Computed values

formula  symmetry  case  method  remark  calculated band-gap energy [eV]  experiment
AuSi2  I4/mmm, tetragonal  -  TM  -  0.00  -
MgSc2SnN4  Pmm2, orthorhombic  -  optB88-vdW  -  0.74  -
W4GeC2As  P-6m2  -  DFT-r2SCAN  -  0.00  -
KTP-type RbTiPO5  -  pressure: 10 GPa  TASK  -  4.23  RbTiPO5 (Pna21) at ambient pressure: optical gap = 3.44 eV (along a, polarized transmission)
CdSiCl6  R-3  -  evGW0@r²SCAN  -  4.86  -
TaCoGe  P-43m, cubic  -  DFT-r2SCAN  -  0.00  -
NaZnBiSb  I4/mmm, tetragonal  -  DFT-HSE06  -  0.00  -
C10O10Mn2  C2/c  -  DFT (LDA)  -  2.86  -
TaV2C2  Immm, orthorhombic  -  r²SCAN+rVV10  -  0.00  -
Cu2Te (cuprous telluride)  Cmcm, orthorhombic  -  HSE06+D3(BJ)  doubtful: it relaxed to a cell whose proportions differ from the given one's by over 8%  0.00  Cu2Te (phase not stated): optical gap = 1.08 eV
ordered Ba0.5Sr0.5HgSb  P-3m1, trigonal  -  DFT-HSE06  -  0.00  -
hexagonal La2O3  P-3m1  -  QSGW  -  6.39  band gap = 5.5 eV